Computed values

Crystal & Space group & System & experiment & Method & Remark & Result \\
\hline
BiSbTe3 & - & sheet, +6% biaxial strain in its plane & - & HSE06@PBE & - & theoretical electronic band gap 0.66 eV \\
CsAlSiO4 & P63 & - & - & HSE06@PBE & - & theoretical smallest direct gap 6.512 eV \\
SnNb$_{3}$S$_{8}$ & P$\bar{4}$m2, no. 115 & - & - & rev-vdW-DF2 & - & E$_{form}$ -0.70 eV atom⁻¹ \\
YMn2O4 & R-3m & - & - & PBE & - & D(E) averaged from about 0.4 eV below to about 0.4 eV above E$_{F}$ 0.351 states/eV per atom; spin polarisation near the Fermi level 98.92 %; highest spin moment of any atom 3.943 Bohr magnetons; E − E(C2/c) 55.33 meV/atom \\
AlCuNiAg & P4mm, no. 99 & - & - & PBEsol & - & theoretical electronic band gap 0.00 eV \\
K2MnS2 & Ibam & - & volume = 27.06 Å³/atom (diffraction) & PBEsol & - & atomic volume 26.2 Å^3/atom \\
ZnSe & - & - & band gap = 2.6 eV (cubic) & PW91 & - & theoretical electronic band gap 1.12 eV \\
Ni$_{2}$CoSi$_{6}$ & Immm, no. 71 & +1% axial strain in the [010] direction & - & PET-MAD-S 1.6 (machine-learned potential) & - & atomic volume 12.7 Å^3/atom \\
HfSnPb$_{2}$O$_{6}$ & P4mm, no. 99 & - & - & PBE & - & ρ 9.334 g/cm³; average distance from each atom to its closest neighbor 2.162 Å; unit-cell parameter a 5.844 Å; c-axis length 4.207 Å; shortest interatomic distance involving Pb 2.619 Å \\
TiO$_{2}$ & Fm$\bar{3}$m, no. 225 & fixed HfO$_{2}$ cell & - & PBE & - & single-crystal elastic constant C11 395.1 GPa; single-crystal elastic constant C12 -9.95 GPa; single-crystal elastic constant C44 -0.94 GPa \\
PbBi2SnO6 & R3 & - & - & LDA & - & E$_{form}$ -1.58 eV atom⁻¹ \\
Al3GaAs4 & P-43m & -2.25% biaxial strain in the (111) plane, other dimensions held & unstrained Ga0.25Al0.75As (alloy, F-43m): smallest direct gap = 2.42 eV (300 K, Schottky barrier photoresponse) & revPBE+D3(BJ) & - & theoretical smallest direct gap 1.306 eV \\
TiSn2Se6 & - & sheet, -3% uniaxial strain along a shortest lattice vector & - & HSE06 & - & work function Φ 5.73 eV \\
Ni$_{2}$GeSi & P2$_{1}$/m, no. 11 & +1.2% axial strain in the [100] direction & - & PBEsol & - & atomic volume 12.5 Å^3/atom \\
GeSiO$_{4}$ & P$\bar{6}$m2, no. 187 & - & - & PBE & doubtful: it includes the strain energy of another functional's geometry & E$_{form}$ -2.12 eV atom⁻¹ \\
Sn5Ge3Si2 & Cm & - & - & PBE & - & unit-cell parameter a 14.38 Å; lattice parameter b 4.347 Å; c-axis length 10.63 Å; ρ 4.970 g/cm³; average distance from each atom to its closest neighbor 2.594 Å; angle between the a and c axes of the conventional cell 119.3 ° \\
Ga$_{5}$PSb$_{4}$ & Imm2, no. 44 & - & - & PBE & - & ρ 5.144 g/cm³; average distance from each atom to its closest neighbor 2.572 Å; unit-cell parameter a 4.299 Å; lattice parameter b 21.49 Å; c-axis length 6.057 Å; ⟨d$_{NN}$⟩ (P site, 4-fold coordination) 2.458 Å \\
NiO & R$\bar{3}$m, no. 166 & - & NiO (Fm-3m): volume = 9.08 Å³/atom (diffraction) & PET-OMat-S (machine-learned potential) & - & atomic volume 9.4 Å^3/atom \\
V$_{2}$Sn$_{3}$O$_{8}$ & - & ultrathin sheet, biaxial strain ε$_{∥}$ = +2.4% & - & revPBE & - & CBM depth below vacuum 3.05 eV \\
Co2NiPt & I4/mmm & - & - & SevenNet-0 (machine-learned potential) & - & atomic volume 12.2 Å^3/atom \\
Mo$_{2}$WNbS$_{8}$ & Pmm2, no. 25 & -2% axial strain in the [100] direction & - & PBE+D3(BJ) & - & atomic volume 17.3 Å^3/atom \\
WMoSe2Te2 & P-6m2 & +1% biaxial strain in the (0001) plane & - & r2SCAN+D3(BJ) & - & out-of-plane strain normal to (0001) -0.453 % \\
In$_{8}$AgCuMn$_{2}$ & P422, no. 89 & - & - & MACE-MPA-0 (machine-learned potential) & - & VRH shear modulus G 19.96 GPa; aggregate Young's modulus Y (VRH) 53.20 GPa; single-crystal elastic constant C11 76.39 GPa; single-crystal elastic constant C12 46.02 GPa; single-crystal elastic constant C13 38.94 GPa; single-crystal elastic constant C33 76.18 GPa \\
SnZrPb$_{2}$Se$_{6}$ & Cm, no. 8 & - & - & r²SCAN & - & atomic volume 33.9 Å^3/atom \\
Zn$_{4}$MgO$_{5}$ & P6$_{3}$mc, no. 186 & - & - & rigid-ion Morse (force field) & - & atomic volume 11.7 Å^3/atom \\
Al$_{2}$GaLuO$_{6}$ & R3, no. 146 & - & - & PBE & - & E$_{form}$ -2.76 eV atom⁻¹ \\
Mg$_{2}$BaSb$_{2}$ & P$\bar{3}$m1, no. 164 & - & volume = 31.92 Å³/atom (diffraction) & PBE & - & atomic volume 33.0 Å^3/atom \\
ZnAuMn$_{2}$ & P4/mmm, no. 123 & +2.25% axial strain along [110] at fixed cross-section & - & WC & not the ground state & net magnetization 1.94 μ_B/atom \\
bromellite (BeO) & - & +1% isotropic strain within the (0001) plane & - & MACE-MPA-0 (machine-learned potential) & - & E$_{strained}$ − E$_{unstrained}$ 2.020 meV/atom; mean in-plane stress (negative in compression) 4.470 GPa \\
boehmite (HAlO$_{2}$) & Cmc2$_{1}$, no. 36 & +1.6% isotropic strain within the (010) plane & - & LDA & doubtful & directionally averaged hole effective mass (harmonic mean) 1.092 m_e \\
chalcopyrite BeSiN$_{2}$ & - & -1.6% axial strain in the [001] direction & unstrained BeSiN2 (Pna21): volume = 8.36 Å³/atom (diffraction) & MACE-MPA-0 (machine-learned potential) & - & atomic volume 8.4 Å^3/atom \\
Zr$_{2}$PbCaO$_{6}$ & P4/mmm, no. 123 & - & - & GW (G0W0 from PBE) & - & theoretical electronic band gap 3.37 eV \\